According to PET-MAD-S 1.6 (machine-learned potential), Hf₂AlC (P6₃/mmc, no. 194) (at the lattice parameters of Ta₂AlC) has a shear modulus (Hill average) of 134.5 GPa, a Young's modulus (Hill average) of 334.3 GPa, an elastic constant C11 of 411.0 GPa, an elastic constant C12 of 114.4 GPa, an elastic constant C13 of 146.4 GPa and an elastic constant C33 of 318.7 GPa. According to PET-OMat-S (machine-learned potential), PdAgSn₆ (P-1, no. 2) has a lowest optical phonon at the zone centre (negative if imaginary) of 33.74 cm⁻¹. At the PET-OMat-S (machine-learned potential) level, LaInS2 (R-3m) (-1.5% biaxial strain in the (0001) plane) shows an energy relative to the unstrained cell of 3.012 meV/atom and a mean in-plane stress, positive in tension of -1.109 GPa. At the DFT-LDA level, Ag₂Li₂TiS₄ (I-42m, no. 121) shows a calculated smallest direct gap of 2.068 eV. According to GGA-PBEsol, BaZrO₃ (P2₁/m, no. 11) (at the lattice parameters of BaTiO₃) has a hole mass (harmonic mean over directions) of 1.702 m_e. At the WC level, KYIn2Cl6 (R3) (R3 order with 40% unlike pairs) (remark: doubtful: it includes the strain energy of another functional's geometry) shows an energy relative to the R3 order with 100% unlike pairs of 2.010 meV/atom. Experiment gives Y3NiAl3Ge2 (P-62m) a = 6.948, c = 4.157 Å (diffraction). At the GGA-PBEsol level, Y₃NiAl₃Ge₂ (P-62m, no. 189) shows a lattice constant a of 6.879 Å, a lattice constant c of 4.129 Å, a density of 5.413 g/cm³ and a mean distance to the nearest neighbour of 2.685 Å. At the TM level, S (C2/c) shows a hole mass (harmonic mean over directions) of 0.641 m_e. At the r²SCAN level, MnNi₂Al₄ (R-3m, no. 166) (remark: doubtful) shows an orbital moment of the most magnetic element of 0.008 μB. According to GGA-PBEsol, YFe₂Ge₂ (I4/mmm, no. 139) (remark: doubtful) has a magnetic moment of 0.2 μB per atom. According to r²SCAN, CaMgTi₄O₁₀ (Amm2, no. 38) has a volume of 14 Å³ per atom. According to CHGNet 0.3.0 (machine-learned potential), HfGe2 (Cmcm) (+1% uniaxial strain along [001]) has an energy relative to the unstrained cell of 0.387 meV/atom and a uniaxial stress, positive in tension of 0.630 GPa. At the r²SCAN level, Sr₂MgH₆ (P-3m1, no. 164) (uniaxial strain ε = +2% along [11-20]) shows a hole mass (harmonic mean over directions) of 0.544 m_e, an energy relative to the unstrained cell of 1.190 meV/atom and a uniaxial stress, positive in tension of 1.724 GPa. At the rev-vdW-DF2 level, ordered In₀.₅Ga₀.₅Cl₃ (C2, no. 5) shows a formation energy of -1.2 eV per atom. At the v2-sregTM level, Ca₃CuN₂O (P4/mmm, no. 123) (+3% [001] uniaxial strain, lateral dimensions fixed) shows a density of states within about 0.2 eV of the Fermi level of 0.559 states/eV per atom. According to HSE06+BSE, SiF₄ (C2/c, no. 15) (under biaxial strain of +2% in the (001) plane, other dimensions fixed) has a binding energy of the lowest direct exciton of 3.389 eV, an energy of the lowest bright exciton of 7.967 eV and a refractive index at 589 nm with excitons of 1.347. Measurements on FeGa3 (P42/mnm) find a volume of 16.07 Å³/atom (diffraction). At the PET-OMat-S (machine-learned potential) level, FeGa₃ (P4₂/mnm, no. 136) shows a volume of 16 Å³ per atom. At the GGA-PBEsol level, RhLi₇ (Fm-3m, no. 225) shows a density of states within about 0.2 eV of the Fermi level of 0.401 states/eV per atom. According to r²SCAN, PtAg3 (Pm-3m) has a density of states within about 0.2 eV of the Fermi level of 0.293 states/eV per atom and a mean Fermi velocity of 9.729 10⁵ m/s. According to PET-OMat-S (machine-learned potential), Sc₂MnCdC (P4/mmm, no. 123) (remark: not the ground state) has a bulk modulus of 104 GPa. According to GGA-PBEsol, Cu3Se2 (R32) (at 8 GPa) has a density of states within about 0.2 eV of the Fermi level of 0.773 states/eV per atom. According to GGA-PBEsol, LiScPdNi (F-43m, no. 216) (at the lattice parameters of MgScPdNi) has a mean distance to the nearest neighbour of 2.724 Å and a mean distance from the Li site to its 8 nearest neighbours of 2.724 Å. At the HSE level, KInS₂ (Pna2₁, no. 33) (-1% equibiaxial strain in (100)) shows a calculated smallest direct gap of 3.215 eV. According to r²SCAN, LaCoSiP (P4/nmm, no. 129) has a formation energy of -1.0 eV per atom.